DFT results

compound	symmetry	case	functional	remark	result	measured
InAgS₂	P3m1, No. 156	-	DFT-r2SCAN	-	mean atomic volume 21.7 Å³ per atom	InAgS2 (R-3m): volume = 19.76 Å³/atom (diffraction)
CoFeVO5	Pnma	-	r2SCAN+U	-	largest local moment 3.95 μB; magnetization 0.23 T; energy advantage of parallel spin alignment over the best alternative arrangement -58 meV per magnetic atom	-
Bi₄As₂Te₃	P-3m1, No. 164	start: HSE06	G0W0@HSE06 with spin-orbit coupling	-	energy margin of the topological classification (G0W0) 0.22 eV; signed inversion gap at the G0W0 level (negative when bands are inverted) -0.22 eV; persistent inversion energy in the single-shot GW approximation -0.22 eV	-
MnHgGeO₄	Pnma, No. 62	-	a learned potential, on a structure that the potential relaxed and DFT didn't	-	V_MLIP (MLIP-relaxed geometry, not DFT-relaxed) 12.38 Å³ per atom; energy of formation ΔEf from a machine-learned interatomic potential at the geometry optimized with that potential rather than DFT -1.596 eV per atom; MLIP energy above competing phases (MLIP-relaxed structure, no DFT relaxation) 49 meV/atom	-
Nb₉O₁₄	P4mm, No. 99	-	DFT-r2SCAN	-	mean atomic volume 12.5 Å³ per atom	-
Mo₄MnCoNiB₇N₇SeS₇Cl₆	P-3, No. 147	-	r2SCAN+rVV10	-	calculated VBM–CBM gap 0.46 eV	-
Ti3CoC4	Cmmm	-	DFT-r2SCAN	-	formation energy -0.45 eV per atom	-
Ni₂Ge₃O₈	R-3m, No. 166	-	r2SCAN+U	-	magnetic moment 0.00 μB per atom	-
RuLu₂O₅	P2₁2₁2₁, No. 19	-	DFT-r2SCAN	-	density ρ 9.21 g/cm3; energy relative to competing phases 80 meV/atom; cohesive energy 6.44 eV per atom	-
Mn₂Rb₇I₁₁	C2/c, No. 15	-	r2SCAN+U+rVV10	the magnetic order is undecided	largest local moment 4.65 μB; magnetization 0.00 T; energy advantage of parallel spin alignment over the best alternative arrangement 0.0 meV per magnetic atom	-
Mn3FeAl4	P4/mmm	-	DFT-r2SCAN	-	formation energy -0.29 eV per atom	-
Fe₂Se₃	Pmmn, No. 59	-	DFT-r2SCAN	-	shear modulus 9 GPa; elastic modulus 22 GPa	-
TlKBr₄ (001) surface	Pnna, No. 52	-	r2SCAN+rVV10	-	surface energy σ 0.14 J m-2	-
NbPO₅ (112) surface	P4₂/m, No. 84	-	DFT-r2SCAN	-	surface energy σ 0.64 J m-2	-
GaMnSi	P4/nmm, No. 129	-	DFT-r2SCAN	-	formation energy -0.13 eV per atom	-
AgCoSe₂O₆	R3, No. 146	-	r2SCAN+U	-	largest local moment 1.84 μB; magnetization 0.00 T	-